First-principles data

## rhombohedral lanthanum aluminate, +2% uniaxial deformation along [11-20]
PET-MAD-S 1.6 (machine-learned potential) results
V/N: 10.9 Å³/atom
expt.: unstrained LaAlO3 (R-3c): volume = 11.05 Å³/atom (diffraction)

## AgLi4Y (space group F-43m, no. 216)
HISS results
V/N: 19.3 Å³/atom